First-principles data

Formula, Symmetry, Case, Theory, Remark, Result, observed
Mg2Sc3Pd4, P-3m1, -, PBEsol, -, average volume per atom 17.3 A^3/atom, -
B19 TiPd (100) surface, -, 9.1 Å thick film, r2SCAN, -, surface energy per unit area 1.88 J m⁻², -
Ta2RuSi2, "C2/m, monoclinic", "As_Si center, substituted fraction x = 1/12", HSE06, -, computed gap between the highest occupied and lowest unoccupied levels 0.000 eV, -
Tl6SI4, "P4/mnc, tetragonal", "Cd_Tl center (site 1 of 2), substituted fraction x = 1/24", HSE06, -, energy of substitution 1.15 eV, -
V4InC2As, "P-6m2, hexagonal", -, r2SCAN, -, length of lattice vector a 3.056 Å; c lattice constant 12.38 Å; ρ 6.924 g/cm³; ⟨dNN⟩ 2.210 Å; smallest interatomic separation 2.026 Å, -
ordered PtS0.2Se1.6Te0.2, "P3m1, trigonal", "neutral V_Pt center (site 5 of 5), 45-atom supercell, elemental reference states", rev-vdW-DF2, -, defect formation enthalpy ΔHf 1.89 eV, -
α-calcium fluoride (311) surface, -, 6.5 Å thick film, HSE06, -, computed electronic band gap 8.09 eV, bulk CaF2 (Fm-3m): band gap 12.5 eV
MnCu3Al6 (11-20) surface, "P3m1, trigonal", 6.1 Å thick film, r2SCAN, doubtful, mean density of states in a window of roughly ±0.2 eV centred on EF 0.365 states/eV per atom; spin polarization ratio near the Fermi energy -39.01 %, -
ordered RbCl0.8I0.2 (110) surface, "C2/m, monoclinic", 13.4 Å thick film, PBEsol, -, ionization energy 5.36 eV, -
VAlO3, P21/m, "(100) surface, 9.8 Å film", PBEsol, not the ground state, highest spin moment of any atom 1.589 μB, -
KMg2Cd2As3 (11-20) surface, "R-3m, rhombohedral", 11.0 Å thick film, SOGGA, -, ionization energy 4.31 eV, -
BaAs, P-1, -, r2SCAN, -, average volume per atom 33.6 A^3/atom, -
FeCoPd6, "P4/mmm, tetragonal", "Ni_Co center, substituted fraction x = 1/4", r2SCAN, -, mean density of states in a window of roughly ±0.4 eV centred on EF 0.836 states/eV per atom; spin polarization ratio near the Fermi energy -47.11 %; net spin magnetic moment per cell 29.24 μB; highest spin moment of any atom 3.500 μB, -
Sc4GeC2Bi, "P-6m2, hexagonal", "neutral V_Sc center (site 2 of 2), 32-atom supercell, elemental reference states", PBEsol, -, defect formation enthalpy ΔHf 5.55 eV, -
Ir2In3 (0001) surface, "P-3m1, trigonal", 22.0 Å thick film, r²SCAN+SOC, -, surface energy per unit area 1.11 J m⁻², -
ordered WSe1.5Te0.5, "P-6m2, hexagonal", "neutral V_W center (site 3 of 3), 36 atoms/cell", M11, "doubtful: the moment doesn't fit the electron count, so bands are partly filled on this k-mesh", net spin magnetic moment per cell 1.778 μB; highest spin moment of any atom 0.408 μB, -
α-cobalt, "P63/mmc, hexagonal", -, HSE06, -, mean density of states in a window of roughly ±0.4 eV centred on EF 0.538 states/eV per atom; spin polarization ratio near the Fermi energy -64.51 %; highest spin moment of any atom 1.974 μB, "ordered moment 1.71 μB (powder, for Co)"
CrFe5Al4, "P4/mmm, tetragonal", "neutral V_Al center (8-fold site), 40 atoms/cell", OFR2, -, mean density of states in a window of roughly ±0.4 eV centred on EF 0.931 states/eV per atom; spin polarization ratio near the Fermi energy 4.19 %; net spin magnetic moment per cell 12.85 μB; highest spin moment of any atom 1.644 μB, -
5H-CaAlSi, P-6m2, -, PBEsol, -, mean density of states in a window of roughly ±0.4 eV centred on EF 0.335 states/eV per atom, -
Hf4SnC2As, P-6m2, -, r2SCAN, -, length of lattice vector a 3.381 Å; c lattice constant 13.36 Å, -
Ir2CoNi, I4/mmm, "Zn substituting for Co, 20% Zn", PBEsol+SOC, -, mean density of states in a window of roughly ±0.4 eV centred on EF 1.416 states/eV per atom; highest spin moment of any atom 0.525 μB; maximum absolute site-resolved orbital moment m_orb 0.044 μB, -
RuIr2Si2, P-3m1, "Au substituting for Ir, 1 in 12", LDA, -, mean density of states in a window of roughly ±0.4 eV centred on EF 0.468 states/eV per atom, -
SnGeBi2Se5 (010) surface, "Cm, monoclinic", 5.8 Å thick film, HSE06, -, ⟨dNN⟩ 2.625 Å; separation of the film's two opposite outermost atomic planes 3.070 Å; smallest interatomic separation 2.504 Å, -
ordered LaSe0.25S0.75, "Pm-3m, cubic", -, r2SCAN, -, ρ 5.769 g/cm³; ⟨dNN⟩ 2.974 Å; length of lattice vector a 5.947 Å; average bond length from S to its 6 closest atoms 2.974 Å; average bond length from Se to its 6 closest atoms 2.974 Å, -
HfTi2V2N5 (110) surface, "I4/mmm, tetragonal", 8.5 Å thick film, PBEsol, -, computed electronic band gap 0.00 eV, -
InBi, Pmmn, "(010) surface, 8.5 Å film", PBEsol, -, computed electronic band gap 0.00 eV, -
K2AcBiSe4, P2/m, "neutral Se interstitial, 32-atom cell", r2SCAN, -, largest displacement of a host atom 1.185 Å, -
RbNbAsO5Cl, "P4/nmm, tetragonal", -, r²SCAN+D3(BJ)-ATM, -, computed electronic band gap 3.70 eV, -
Hf4Zr2C3N3, "Pmm2, orthorhombic", "neutral V_Hf center (site 3 of 4), 24 atoms/cell", LDA, -, mean density of states in a window of roughly ±0.4 eV centred on EF 0.196 states/eV per atom, -
Sc3RuPd2 (110) surface, "P4/mmm, tetragonal", 9.1 Å thick film, r2SCAN, -, work function φ 3.91 eV, -
WMo3S3Se5, Pm, "P substituting for S (site 1 of 3), 1 in 6", rVV10, -, computed largest gap near EF 0.500 eV; computed gap between the highest occupied and lowest unoccupied levels 0.000 eV, -
Ti2TaNb8 (110) surface, "C2/m, monoclinic", 8.6 Å thick film, r2SCAN, -, work function φ 3.75 eV, -